Calculated properties

When PdAuSn₈ [C222] is calculated with vdW-DF-cx (remark: doubtful: it includes the strain energy of another functional's geometry), the formation enthalpy is -0.24 eV/atom.
When BiSbSe₂Te [R3m] is calculated with r2SCAN+rVV10, the theoretical electronic band gap is 0.55 eV. In experiments on BiSbSe2Te (alloy, R-3m), the band gap is 0.26 eV (5 K, onset of infrared transmittance).
When L10 AuAg (+1.5% uniaxial strain along [100]) is calculated with DFT-PBE (remark: without LO-TO splitting), the highest-frequency Γ mode without LO–TO splitting is 146 cm⁻¹.
We ran DFT (LDA) on Ga₄P₃As [I-42m] and found that its hole eff. mass (directional harmonic avg.) is 0.171 m₀, its arithmetic mean of the Voigt and Reuss shear moduli is 53.73 GPa, its VRH Young's modulus is 133.3 GPa, its C11 is 136.2 GPa and its C12 is 60.44 GPa.
We ran MACE-MPA-0 (machine-learned potential) on BaCa₃O₄ [C2/m] and found that its formation enthalpy is -2.88 eV/atom.
When AlF3 [Pm-3m] (-3% biaxial strain in the (001) plane, other dimensions held) is calculated with vdW-DF-cx (remark: doubtful), the hole eff. mass (directional harmonic avg.) is 2.563 m₀.
We ran PW91 on rocksalt hafnium(III) nitride (on the lattice of ScN) and found that its bulk modulus B is 291 GPa. As measured, unstrained HfN (rock salt, Fm-3m) has a bulk modulus of 306 GPa (from single-crystal elastic constants).
When YZnTlC₂ [P-4m2] is calculated with DFT-PBE, the formation enthalpy is 0.83 eV/atom.